When TiSiC2 (P63mc) (at 8 GPa) is calculated with CHGNet 0.3.0 (machine-learned potential) (remark: without LO-TO splitting), the highest Γ-point phonon frequency is 814 cm^-1.
When Li$_5$AlN$_2$Te (P4/mmm) is calculated with PET-OMat-S (machine-learned potential) (remark: without LO-TO splitting), the highest Γ-point phonon frequency is 815 cm^-1.
When Ga$_4$P$_2$AsSb (Pmm2) is calculated with SevenNet-l3i5 (machine-learned potential) (remark: without LO-TO splitting), the highest Γ-point phonon frequency is 326 cm^-1.
We ran DFT (PBE) on the tantalum niobium nitride TaNbN$_2$ (Pmm2) (remark: without LO-TO splitting) and found that its highest Γ-point phonon frequency is 569 cm^-1.
When ReTaAs3 (Cm) is calculated with SevenNet-l3i5 (machine-learned potential) (remark: without LO-TO splitting), the highest Γ-point phonon frequency is 275 cm^-1.
We ran rigid-ion Morse (force field) on SnSiO$_4$ (Cmmm) (remark: without LO-TO splitting) and found that its highest Γ-point phonon frequency is 939 cm^-1.
We ran PET-OMat-S (machine-learned potential) on the tantalum tungsten arsenide TaWAs$_2$ (Pmm2) ((100) in-plane biaxial strain of -3.6%, no out-of-plane cell relaxation) (remark: without LO-TO splitting) and found that its highest Γ-point phonon frequency is 295 cm^-1.
When wurtzite BeTe (P6$_3$mc) is calculated with DFT (PBEsol) (remark: without LO-TO splitting), the highest Γ-point phonon frequency is 510 cm^-1. When BeTe (F-43m) is measured, the highest zone-centre phonon is 461 cm⁻¹ (film, Raman scattering).
When the magnesium manganese oxide Mg$_4$MnO$_5$ (I4/mmm) is calculated with rigid-ion Morse (force field) (remark: without LO-TO splitting), the highest Γ-point phonon frequency is 683 cm^-1.
We ran GFN1-xTB (tight binding) on InGaPAs (P$\bar{4}$m2) ((001) in-plane biaxial strain of +1.5%, no out-of-plane cell relaxation) (remark: without LO-TO splitting) and found that its highest Γ-point phonon frequency is 332 cm^-1.
When zinc-blende CdSe (F$\bar{4}$3m) is calculated with PW91 (remark: without LO-TO splitting), the highest Γ-point phonon frequency is 164 cm^-1. In the lab, it shows a zone-centre TO phonon of 169 cm⁻¹ (zincblende, 300 K).
We ran PET-OMat-S (machine-learned potential) on the scandium bismuth iron oxide ScBi$_2$FeO$_6$ (R3) (uniaxial [0001] strain of +1.5%, laterally clamped) (remark: not the ground state; without LO-TO splitting) and found that its highest Γ-point phonon frequency is 623 cm^-1.